Crystal, Space group, Case, observed, Functional, Remark, Largest single-site spin moment (m_max) [Bohr magnetons]
Na2MnCl4, Pbam, -, -, AM05, -, 4.306
InSbNi2O6, R3, -, "ordered moment 1.89 μB (trigonal corundum-related Ni3TeO6 type, for Ni, 1.7 K, neutron powder diffraction)", PBE+U, not the ground state, 1.808
ZrSn3S8, R-3m, "antimony on the sulfur site (next to 2 Sn and 1 Zr), dopant: Sb, 3.12%", -, SCAN, -, 0.267
Ni23B6, Fm-3m, "neutral B vacancy, 29-atom cell", -, PBE, -, 0.507
SrMn2O4, C2/c, -, -, PBE, -, 2.949
FeAlF5(100) slab, Immm, film 7.2 angstroms in thickness, -, PBEsol, -, 3.567
ordered In0.5Ga0.5Te, -, "cadmium on the gallium site in a sheet, 1 out of 9", -, HSE06@PBE, -, 0.060
Ge8CoSi23, I-42m, -, -, r2SCAN, doubtful, 0.754
ordered MnS0.5Se0.5, R-3m, -, -, PBEsol, -, 3.907
rock salt nickel oxide, -, -, "ordered moment 1.77 μB (rocksalt (cubic), antiferromagnetic, for Ni)", HSE06, not the ground state, 1.716
chromium silicon telluride, -, sheet, -, PBE, -, 3.061
ZnCr2O4, I41/amd, -, -, r2SCAN, -, 2.405
Ca2Ge, I4/mmm, "K substituting for Ca, under +1.5% of biaxial strain in the (001) plane, 1 in 16", -, PBE, -, 0.039
SnSi5C6, R3, "bismuth on the tin site, 1 out of 4", -, r2SCAN+D3(BJ), -, 0.099
CoFe, -, "(100) film, ca. 8 Å thick, outermost iron exchanged for ruthenium", -, PBE, -, 2.662
vanadium(III) oxychloride, Pmmn, "sheet, layer count 1", -, r2SCAN, -, 1.861
A15 V3Al, -, "gallium on the aluminum site, dopant: Ga, 25%", -, r2SCAN, -, 0.500
Li2MgMn3O8, R-3m, -, "Li2MgMn3O8 (cation-ordered cubic spinel, P4332): ordered moment 3 μB (powder, for Mn, 1.8 K, SQUID magnetisation isotherm up to 7 T)", PBE, -, 2.466
TiVO4, P-421m, "(100) surface, 6.8 Å film", -, r2SCAN, -, 1.555
MgMnGe, -, "(001) film, about 13 Å thick, with Cd for the outermost Mg", -, PBE, -, 2.150
VSe, P63/mmc, -, -, HSE03, not the ground state, 2.597
hexagonal Gd2O3, P-3m1, "(0001) surface, 17.5 Å film", -, r2SCAN, -, 6.752
MgMnO3 ilmenite, -, -, "ordered moment 2.527 μB (for Mn, 3 K, powder neutron diffraction)", LAK, -, 2.819
FeTeO4F, C2/c, -, -, PBE0, not the ground state, 4.101
NaVO2, C2/m, "biaxially strained by +1.5% in the (001) plane, i.e. {0001} in hexagonal notation", "unstrained NaVO2 (C2/m): ordered moment 0.98 μB (powder, for V)", PBEsol, not the ground state, 1.496
O3-type NaCrS2, R-3m, -, "ordered moment 2.48 μB (for Cr, powder neutron diffraction)", PBE+U, -, 3.213
corundum vanadium sesquioxide, -, -, ordered moment 1.2 μB (for V), HSE06, -, 1.517
manganese phosphorus trisulfide, C2/m, -, "ordered moment 4.43 μB (for Mn, by neutron diffraction)", rev-vdW-DF2, not the ground state, 4.210
manganese(II) iodide, P-3m1, "sheet, layer count 1", -, HSEsol, not the ground state, 4.520
CoGa, -, "(110) film, about 12 Å thick, with Hf for the outermost Ga", -, PBEsol, doubtful, 0.000
H2InCrO4, Pm, -, -, LAK, -, 2.899
LaSc2RuO6, R3, -, -, PBE, -, 0.863